DFT-PBEsol run on α-PbO2-type germanium oxide (remark: doubtful) finished: hole eff. mass (directional harmonic avg.) = 0.828 m₀
PBE+D3(BJ) run on BiInSe3 (space group R3m), 2D sheet, 2-layer stack finished: hole eff. mass (directional harmonic avg.) = 0.490 m₀
DFT-PBEsol run on Bi2Te2S (space group R3m) finished: hole eff. mass (directional harmonic avg.) = 0.150 m₀
DFT (r2SCAN) run on InGaSe2 (space group Cm) finished: hole eff. mass (directional harmonic avg.) = 0.213 m₀
DFT-PBEsol run on KRb3Ta4O12 (space group Cm) (remark: doubtful) finished: hole eff. mass (directional harmonic avg.) = 5.438 m₀
DFT-PBEsol run on GaB3P4 (space group P-43m) (remark: doubtful: the gap is so narrow that the bands may be inverted) finished: hole eff. mass (directional harmonic avg.) = 0.236 m₀
rev-vdW-DF2 run on Sn2SSe (space group Amm2), sheet, 4 layers (remark: doubtful) finished: hole eff. mass (directional harmonic avg.) = 0.290 m₀
DFT-PBEsol run on SnGeSi4O12 (space group C2) (remark: doubtful) finished: hole eff. mass (directional harmonic avg.) = 3.211 m₀
DFT (LDA) run on NaCl-type lithium bromide finished: hole eff. mass (directional harmonic avg.) = 0.934 m₀, Hill shear modulus = 21.79 GPa, VRH Young's modulus = 53.70 GPa, elastic stiffness coefficient c11 = 62.68 GPa, elastic stiffness coefficient c12 = 18.83 GPa, elastic stiffness coefficient c44 = 21.70 GPa; vs experiment: shear modulus = 15.02 GPa (NaCl structure, polycrystal, 298 K, Voigt-Reuss-Hill average of single-crystal constants, from single-crystal elastic constants), Young's modulus = 37.67 GPa (NaCl structure, polycrystal, 298 K, Voigt-Reuss-Hill average of single-crystal constants, from single-crystal elastic constants), C11 = 39.4 GPa (rocksalt), C12 = 18.7 GPa (300 K), C44 = 19.1 GPa (single crystal, 298 K)
mBJ run on ZnCdAl4Se8 (space group C2) (remark: doubtful) finished: hole eff. mass (directional harmonic avg.) = 0.722 m₀
DFT-PBE run on CsRbSnBrCl5 (space group Imm2) (remark: doubtful) finished: hole eff. mass (directional harmonic avg.) = 1.668 m₀
PBE+D3(BJ) run on WSSe (space group R3m), 2D sheet, 2-layer stack finished: hole eff. mass (directional harmonic avg.) = 1.155 m₀
DFT-PBE run on BaSr3In2Ta2O12 (space group I4mm) (remark: doubtful) finished: hole eff. mass (directional harmonic avg.) = 0.667 m₀
DFT-PBE run on InGa3PAs2Sb (space group Pmm2) (remark: doubtful: the gap is so narrow that the bands may be inverted) finished: hole eff. mass (directional harmonic avg.) = 0.058 m₀
DFT-PBEsol run on Pb4Zr2TiSnO12 (space group I4mm) finished: hole eff. mass (directional harmonic avg.) = 0.635 m₀
DFT (LDA) run on PbZnO2 (space group P4mm) (remark: doubtful: it relaxed to a cell whose proportions differ from the given one's by over 8%) finished: hole eff. mass (directional harmonic avg.) = 0.809 m₀
DFT-PBE run on zinc metagermanate (ZnGeO3) (space group C2/c) (remark: doubtful) finished: hole eff. mass (directional harmonic avg.) = 6.088 m₀
rev-vdW-DF2 run on SnZnSSe (space group R3m) finished: hole eff. mass (directional harmonic avg.) = 0.409 m₀, Hill shear modulus = 12.05 GPa, VRH Young's modulus = 31.49 GPa, elastic stiffness coefficient c11 = 76.54 GPa, elastic stiffness coefficient c12 = 24.87 GPa
r2SCAN+rVV10 run on SnSb2Te4 (space group R-3m), 2D sheet, 1 ML finished: hole eff. mass (directional harmonic avg.) = 0.162 m₀
DFT-PBEsol run on In2AlGaO6 (space group R3) finished: hole eff. mass (directional harmonic avg.) = 1.605 m₀, Hill shear modulus = 86.64 GPa, VRH Young's modulus = 223.7 GPa, highest Gamma-point phonon wavenumber of the calculated cell = 652.4 cm⁻¹, alloy formation enthalpy from the R3c parent compounds InGaO3 and InAlO3 = 3.814 meV/atom, ν_H = 0.291
DFT-PBE run on Mg4Zn3O7 (space group C2/m) finished: hole eff. mass (directional harmonic avg.) = 1.463 m₀
PBE+D3(BJ) run on β-indium(II) selenide (space group P63/mmc) finished: hole eff. mass (directional harmonic avg.) = 0.118 m₀; vs experiment: InSe (gamma-rhombohedral, R3m): hole mass = 0.17 m_e (along c, quoted measured value from earlier work)
WC run on LaScTa2O8 (space group C222) (remark: doubtful) finished: hole eff. mass (directional harmonic avg.) = 1.963 m₀
DFT (LDA) run on Hf2SiGeO8 (space group P-1) finished: hole eff. mass (directional harmonic avg.) = 1.962 m₀, alloy formation enthalpy from the C2/m parent compounds Si3GeO8 and Hf3GeO8 = 62.33 meV/atom
DFT-PBEsol run on SnGe2N4 (space group P21/m) (remark: doubtful) finished: hole eff. mass (directional harmonic avg.) = 4.479 m₀
DFT-PBEsol run on Mo3Se2STe3, 2D sheet finished: hole eff. mass (directional harmonic avg.) = 1.612 m₀
LDA+U run on ScAlTaVO8 (space group I-4) finished: hole eff. mass (directional harmonic avg.) = 1.542 m₀
PBE+D3(BJ) run on In3GaSe3S (space group Pm), 2D sheet, 1 ML (remark: doubtful) finished: hole eff. mass (directional harmonic avg.) = 7.489 m₀
revPBE+D3(BJ) run on In2SeS (space group P-3m1) finished: hole eff. mass (directional harmonic avg.) = 0.198 m₀, Hill shear modulus = 17.29 GPa, VRH Young's modulus = 44.09 GPa, elastic stiffness coefficient c11 = 67.54 GPa, elastic stiffness coefficient c12 = 23.43 GPa
r2SCAN+D3(BJ) run on Ga6TeSe5 (space group Cm) finished: hole eff. mass (directional harmonic avg.) = 0.307 m₀
revPBE run on Y2ScAlN4 (space group P2/m) finished: hole eff. mass (directional harmonic avg.) = 0.367 m₀
non-SCC DFTB+LJ (tight binding) run on boron nitride (BN) (space group P-6m2), 2D sheet, 2-layer stack finished: hole eff. mass (directional harmonic avg.) = 0.654 m₀